Computed values

r2SCAN meta-GGA gives intermetallic NbRu2In (space group Fm-3m) an isotropic Poisson ratio (VRH) of 0.294, a longitudinal acoustic velocity (polycrystalline average) of 5.941 km/s, an isotropic aggregate V_S of 3.210 km/s and a Θ_D (elastic) of 423.7 K. r2SCAN meta-GGA predicts that CoAg (space group P21/m) has an isotropic Poisson ratio (VRH) of 0.364, a longitudinal acoustic velocity (polycrystalline average) of 4.328 km/s, an isotropic aggregate V_S of 2.003 km/s and a Θ_D (elastic) of 275.9 K. r2SCAN meta-GGA gives Cs2PdH6 (space group Fm-3m) (on the lattice of Rb2PdH6) an isotropic Poisson ratio (VRH) of 0.417, a longitudinal acoustic velocity (polycrystalline average) of 2.829 km/s, an isotropic aggregate V_S of 1.065 km/s and a Θ_D (elastic) of 139.3 K. DFT (PBEsol) predicts that Nb3Ir (space group Pm-3n) has an isotropic Poisson ratio (VRH) of 0.304, a longitudinal acoustic velocity (polycrystalline average) of 5.740 km/s, an isotropic aggregate V_S of 3.048 km/s and a Θ_D (elastic) of 397.1 K. Experimentally, Nb3Ir (Pm-3n) has a Debye temperature of 377 K (calorimetric, specific heat). DFT (PBEsol) predicts that Al2SSeTe (space group P1) (P1 ordered phase, 62% dissimilar pairs) (remark: doubtful: it relaxed to a cell whose proportions differ from the given one's by over 8%) has an isotropic Poisson ratio (VRH) of 0.244, a longitudinal acoustic velocity (polycrystalline average) of 3.777 km/s, an isotropic aggregate V_S of 2.198 km/s and a Θ_D (elastic) of 245.4 K. r2SCAN meta-GGA predicts that intermetallic TaZn2 (space group Fd-3m) has an isotropic Poisson ratio (VRH) of 0.238, a longitudinal acoustic velocity (polycrystalline average) of 5.132 km/s, an isotropic aggregate V_S of 3.008 km/s and a Θ_D (elastic) of 406.9 K. r2SCAN meta-GGA gives Fe2Ni (space group Immm) (remark: doubtful: it relaxed to a cell whose proportions differ from the given one's by over 8%) an isotropic Poisson ratio (VRH) of 0.325, a longitudinal acoustic velocity (polycrystalline average) of 5.895 km/s, an isotropic aggregate V_S of 3.001 km/s and a Θ_D (elastic) of 442.9 K. Experimentally, Fe2Ni (alloy, Fm-3m) has a Debye temperature of 372.7 K (from elastic constants, from ultrasonic elastic constants at 298 K). HSE06 hybrid DFT predicts that VSi (vanadium silicide) (space group P2_13) has an isotropic Poisson ratio (VRH) of 0.353, a longitudinal acoustic velocity (polycrystalline average) of 7.536 km/s, an isotropic aggregate V_S of 3.596 km/s and a Θ_D (elastic) of 513.7 K. DFT (PBEsol) gives sodium chloride (NaCl) an isotropic Poisson ratio (VRH) of 0.259, a longitudinal acoustic velocity (polycrystalline average) of 4.628 km/s, an isotropic aggregate V_S of 2.641 km/s and a Θ_D (elastic) of 312.4 K. When NaCl (Fm-3m) is measured, the Poisson's ratio is 0.26 (single crystal, 300 K, isotropic average of handbook single-crystal elastic constants), the longitudinal speed of sound is 4.5 km/s (halite), the transverse speed of sound is 2.63 km/s (halite, isotropic polycrystal average) and the Debye temperature is 320 K (from elastic constants). HSE06 hybrid DFT predicts that ordered MgZn0.75Cd0.25LaIn (space group P-43m) has an isotropic Poisson ratio (VRH) of 0.340, a longitudinal acoustic velocity (polycrystalline average) of 3.526 km/s, an isotropic aggregate V_S of 1.735 km/s and a Θ_D (elastic) of 197.9 K. N12 predicts that NSiY3 (space group Pm-3m) has an isotropic Poisson ratio (VRH) of 0.226, a longitudinal acoustic velocity (polycrystalline average) of 6.335 km/s, an isotropic aggregate V_S of 3.768 km/s and a Θ_D (elastic) of 460.4 K. DFT (PBEsol) predicts that intermetallic LaPd5 (space group F-43m) has an isotropic Poisson ratio (VRH) of 0.365, a longitudinal acoustic velocity (polycrystalline average) of 4.365 km/s, an isotropic aggregate V_S of 2.010 km/s and a Θ_D (elastic) of 259.9 K.